Calculated properties

r2SCAN meta-GGA gives an interstitial hydrogen atom in intermetallic SrPd3 in Pm-3m a binding energy (BE) of one additional H atom of 0.72 eV, a partial atomic volume of a single added H atom of 3.4 Å^3 and a change in total magnetization of the cell upon insertion of one H atom of 0.00 Bohr magnetons.
r2SCAN meta-GGA gives the (010) face of nickel diantimonide (NiSb2) in Pnnm (spin polarization neglected) a surface energy γ of 0.8 J/m^2.
r²SCAN+rVV10 gives the (001) face of LaB2C2 in P4/mbm a work function φ of 2.6 eV.
r2SCAN meta-GGA predicts that a neutral silver vacancy in Ag2Au3SeS4 in C2/m (silver-rich environment) has an E_form of 1.3 eV.
HSE (33% exact exchange) defect energies in mass action predicts that Be-doped GaAs (10^18.7 cm⁻³) grown at 900 °C with an anion share of 0 has a log10 hole carrier concentration (cm-3) of 18.70, a log10 of the compensating charge density in e/cm³ of 14.02 and a supersaturation of the dopant of -0.161 eV.
r2SCAN meta-GGA gives sodium copper zinc sulfide (NaCuZnS2) in P3m1 a ρ of 3.95 g/cm³, a decomposition energy (negative if stable) of 25 meV per atom and a cohesive energy (E_coh) of 3.33 eV/atom.
Quantum ESPRESSO (PBE) predicts that a 10-µm-thick 3C-AlN drift layer with a doping concentration of 4 × 10¹⁶ cm⁻³ has an electrical breakdown voltage of 789 V, a log10 of the tunneling current density at breakdown of -9.45 A/cm², an electron drift velocity at the breakdown field of 0.924 10⁷ cm/s and an Eth,h of 3.92 eV.
r²SCAN+rVV10 predicts that the (001) face of Ba2CuO2At in Pmmn has an ionization potential (IP) of 4.4 eV.
r2SCAN meta-GGA gives neptunium gallium silicide (NpGa2Si) in Cmcm a decomposition energy (negative if stable) of 33 meV per atom and a DOS at the Fermi level of 0.39 per eV per atom.
r2SCAN meta-GGA predicts that AcAlSi in P-6m2 (face: (0 0 1), rich: Ac) has a surface energy of the most stable (001) termination in the Ac-rich limit of 0.81 J/m^2 and a work function Φ of the lowest-energy (001) surface termination under the most Ac-rich conditions of 3.34 eV.
HSE06 hybrid DFT gives α-germanium selenide in Pnma a calculated Eg^dir of 0.98 eV. In experiments on GeSe (Pnma), the smallest direct gap is 1.21 eV (orthorhombic layered, 300 K, photoreflectance).
r2SCAN meta-GGA predicts that intermetallic ZrCoBi in F-43m has a magnetic moment of 0.0 μ_B/atom.
r²SCAN+rVV10 gives copper beryllium bromide (CuBeBr3) in C222 a magnetic moment of 0.0 μ_B/atom.
Our DFT code (PBEsol) predicts that Al2O3: α-Al2O3 with 1 Ga and 1 O added, and 1 Al removed, structure 6d6304 has an E − E_start of -0.19 eV.
an optimally tuned hybrid (PBE-based) gives Ba2P7I in P2_1/m a tuned fraction of short-range exact exchange of 22.8 % and a WF spread Ω for the orbital used to tune the hybrid of 3.84 Å².
Our DFT code (r²SCAN) predicts that Ag(100)|NiO|MgO|NiO has a workfunction of 3.90 eV, a ΔE_ordering of 158 meV, a film force per width F/w of 5.00 N/m and a work of separation W_sep of 0.993 J/m^2.
r2SCAN meta-GGA predicts that NbRhSb in Pnma has a ρ of 9.88 g/cm³, a decomposition energy (negative if stable) of 221 meV per atom, a cohesive energy (E_coh) of 5.19 eV/atom and a DOS at the Fermi level of 0.37 per eV per atom.
r2SCAN meta-GGA gives YAuSi in P63/mmc a magnetic moment of 0.0 μ_B/atom.
Our DFT code (PBEsol) predicts that Ge: germanium with 2 C added and 3 Ge removed, structure f0b928 has an E − E_start of 0.14 eV.
the learned potential PET-MAD (on structures that it relaxed and DFT didn't) gives cesium sodium oxide (CsNaO) in P4/nmm (ion: Na, by: vacancy) an activation energy for Na vacancy hopping (machine-learned force field) of 0.28 eV.
the study of a molecule's splitting in DFT (r²SCAN, on a path from the gas that only a learned potential relaxed) gives the (10-13) face of Ti4GeN3 in P6_3/mmc (remark: on the TiGeN side of (10−13)) a r2SCAN H2(g) dissociative chemisorption barrier of 0.00 eV.
DFT (PBE) gives H in Al containing 100 ppm of vacancies at 260 °C a migration barrier of 0.152 eV and a binding energy Eb of the trap site of 0.340 eV.
r²SCAN+rVV10 predicts that the (10-12) surface of BaCuP in P63/mmc has a surface energy γ of 0.8 J/m^2.
r2SCAN meta-GGA predicts that Ba2GdPaO6 in P21/c (remark: the magnetic order is undecided) has a magnetic moment of 0.0 μ_B/atom.
DFT (PBEsol) gives LaCuAsP in P4/nmm a ρ of 6.69 g/cm³ and a DOS at the Fermi level of 0.20 per eV per atom.
r2SCAN meta-GGA predicts that the (101) face of titanium monoboride (TiB) in Pnma has a surface energy γ of 3.0 J/m^2.
r²SCAN+rVV10 gives magnesium gallium aluminum telluride (MgGaAlTe4) in I-4 a calculated VBM–CBM gap of 1.4 eV.
r2SCAN meta-GGA gives GdNiBC in P4/nmm a ρ of 8.05 g/cm³, a decomposition energy (negative if stable) of -18 meV per atom, a cohesive energy (E_coh) of 6.16 eV/atom and a DOS at the Fermi level of 0.19 per eV per atom.
r2SCAN meta-GGA predicts that potassium metavanadate (KVO3) in Pbcm has a formation energy from the elements of -2.6 eV/atom. Experimentally, it has a formation enthalpy of -1170 kJ/mol (orthorhombic).
the study of a defect in DD-RSH-CAM (on r²SCAN+rVV10's structures) predicts that interstitial H in PbI2 in R3m has an EC − ED (DD-RSH-CAM) of 1.95 eV, a DD-RSH-CAM acceptor ionisation energy of the defect, measured from the valence band edge of 1.37 eV and a depth of the deepest CTL from the closest band edge (DD-RSH-CAM functional) of 1.37 eV.
Golden-rule ionisation rates on PBE orbitals with energies corrected to HSE06 gives 21 µm of 3C-C, doped to 2e15 cm⁻³ an Eth,h of 7.74 eV.
DFT (PBE) gives the (100) face of lithium nickel phosphide (LiNi2P2) in I4/mmm (spin polarization neglected) a surface energy γ of 1.0 J/m^2.